Simulation summary

According to DFT-r2SCAN, monoclinic ordered ScIn0.5Ga2Al0.5As4 (Pm) has a directionally averaged hole effective mass (harmonic mean) of 0.263 m0 and a formation energy referenced to the Pm phases of In3Ga4AlAs8 and Sc3Ga4AlAs8 of 6.747 meV atom⁻¹. At the optPBE-vdW level, a neutral Al vacancy (site 1 of 3) in Ga5Al3P2As6 (Pm) (32-atom cell, from the pure elements) (remark: doubtful: it includes the strain energy of another functional's geometry) shows an E_form of 3.56 eV. According to r2SCAN+rVV10, a neutral Ni vacancy (next to 1 Al, 3 La, 7 Ni and 1 Rh) in La2RhNi8Al (Cmmm) (36-atom cell) has an average DOS within approximately ±0.4 eV of the Fermi level of 0.936 states/eV per atom. At the MACE-MPA-0 (machine-learned potential) level, tetragonal Nb2Ti2CN3 (P4/mmm) (remark: without LO-TO splitting) shows a top zone-centre optical mode of 616 1/cm. According to r2SCAN+SOC, Pt substituting for Pd in La2Ir3PdAl4 (P-4m2) (1 in 4) has an average DOS within approximately ±0.4 eV of the Fermi level of 0.588 states/eV per atom. In the lab, IrLi2O3 (C2/m) shows a band gap of 0.34 eV (optical conductivity onset). According to rev-vdW-DF2, honeycomb IrLi2O3 has a calculated widest DOS gap near the Fermi level EF of 1.399 eV and a calculated E_gap (HOMO-LUMO) of 0.285 eV. At the optB86b-vdW level, monoclinic WTi2CaO8 (C2/m) shows a calculated direct band gap of 2.303 eV. According to DFT-HSE06, the orthorhombic Al2PdFe2B2 (100) surface (Cmmm) (t_film = 5.8 Å) (remark: doubtful: it includes the strain energy of another functional's geometry) has a specific surface energy of 2.35 J/m². At the DFT-HSE06 level, a neutral Br-site vacancy (V_Br) in rhombohedral CdK4Br6 (R-3c) (44 atoms per supercell) shows a calculated widest DOS gap near the Fermi level EF of 2.722 eV, a calculated E_gap (HOMO-LUMO) of 1.158 eV, a total spin moment per cell of 1 μ_B and a maximum local spin moment of 0.258 μ_B. According to r2SCAN+D3(BJ), a Cl dopant on a Se site (Cl_Se) (site 2 of 2) in trigonal ordered HgS0.75Se0.25 (P3m1) (substitution level 1/6) (remark: doubtful) has a substitution energy of -0.43 eV. As measured, undoped GaInS3 (P61) has a band gap of 2.73 eV (imaging spectroscopic ellipsometry). According to vdW-DF3-opt2, a neutral S-site vacancy (V_S) (site 2 of 3) in hexagonal GaInS3 (P61) (30 atoms per supercell) has a calculated widest DOS gap near the Fermi level EF of 1.704 eV and a calculated E_gap (HOMO-LUMO) of 1.704 eV. At the WC level, the tetragonal Al2Ta3 (100) surface (P4/mbm) (t_film = 10.4 Å) shows an E_vac − EF of 4.37 eV. According to DFT-r2SCAN, triclinic CoLaN3 (P-1) has a calculated bandgap energy of 0.52 eV. At the DFT-PBEsol level, the (101) surface of Ba5Sr4Mg (P4/mmm) (17.2 Å film) shows an E_vac − EF of 2.45 eV. According to HISS, the (010) surface of GaAlPSb (Cm) (8.2 Å film) has a calculated bandgap energy of 1.86 eV. At the DFT (LDA) level, the monoclinic Al3Ni2Ru3Ti2 (110) surface (C2/m) (t_film = 8.0 Å) shows an E_vac − EF of 4.69 eV. According to DFT-PBEsol, a neutral Ru vacancy in LaRu2SiAs (I4mm) (25-atom cell, from the pure elements) has an E_form of 1.77 eV. At the DFT-r2SCAN level, the orthorhombic Ru5Sc6Ge (001) surface (Immm) (t_film = 13.5 Å) shows an E_vac − EF of 4.05 eV. According to PBEsol+D3, monoclinic Al2CaBa2P4 (C2/m) (remark: doubtful) has a directionally averaged hole effective mass (harmonic mean) of 0.714 m0. According to DFT-r2SCAN, the orthorhombic ordered Mg0.2Hg0.8S0.2Te0.8 (100) surface (Imm2) (t_film = 9.1 Å) has a specific surface energy of 0.21 J/m². According to DFT-HSE06, the rhombohedral ordered In0.4Ga0.6As0.2Sb0.8 (11-20) surface (R3m) (t_film = 6.6 Å) has a calculated bandgap energy of 0.68 eV. According to GAM, orthorhombic Sr2OTe (Cmcm) has a mean atomic volume of 30.1 Å3/atom. At the HISS level, the rhombohedral ordered Mg0.25Cd0.75S0.25Te0.75 (11-20) surface (R3m) (t_film = 6.7 Å) shows an electron affinity of 3.43 eV. At the HSE06@PBE level, the (100) surface of Zn2CdO3 (Cmc21) (10.1 Å film) shows a calculated bandgap energy of 2.36 eV. According to DFT-r2SCAN, a neutral Au-site vacancy (V_Au) in trigonal Ga6Au3Sr2 (P31m) (33 atoms per supercell) has an average DOS within approximately ±0.4 eV of the Fermi level of 0.392 states/eV per atom. At the DFT-HSE06 level, a sheet of TaPtS2Se2 (remark: doubtful) shows an E_vac − EF of 4.64 eV. According to mBEEF, the orthorhombic PdYMg2 (001) surface (Cmcm) (t_film = 16.5 Å) has an E_vac − EF of 3.40 eV. According to HSE03, a Re dopant on a Cu site (Re_Cu) (site 2 of 2) in tetragonal Cu3SbSe4 (I-42m) (substitution level 1/12) has an average DOS within approximately ±0.4 eV of the Fermi level of 0.257 states/eV per atom. According to CHGNet 0.3.0 (machine-learned potential), Ba3Ru2O8 (R-3m) has a mean atomic volume of 17.6 Å3/atom. At the DFT-r2SCAN level, cubic Mo5Nb3 (Im-3m) shows an average DOS within approximately ±0.4 eV of the Fermi level of 0.546 states/eV per atom. At the BEEF-vdW level, a Bi dopant on an In site (Bi_In) (site 2 of 2) in trigonal ordered Sc4.5In1.5N (P-3m1) (substitution level 1/6) shows an average DOS within approximately ±0.4 eV of the Fermi level of 0.884 states/eV per atom. According to DFT-r2SCAN, a neutral Al-site vacancy (V_Al) (site 2 of 3) in rhombohedral Al3Ga3InP7 (R3m) (42 atoms per supercell) has a calculated widest DOS gap near the Fermi level EF of 0.899 eV and a calculated E_gap (HOMO-LUMO) of 0.000 eV.